fcc copper by PBEsol => density of electronic states g(E) within roughly 0.2 eV on either side of the Fermi level 0.296 states/eV per atom, mean Fermi velocity ⟨vF⟩ 10.98 10⁵ m/s, Hill shear modulus 58.56 GPa, VRH-averaged elastic modulus E 157.1 GPa, elastic tensor component C11 205.2 GPa, elastic tensor component C12 145.5 GPa; vs experiment: shear modulus 48.3 GPa (293 K, isotropic aggregate), Young's modulus 120 GPa (fcc), C11 168.4 GPa (single crystal, 300 K), C12 122 GPa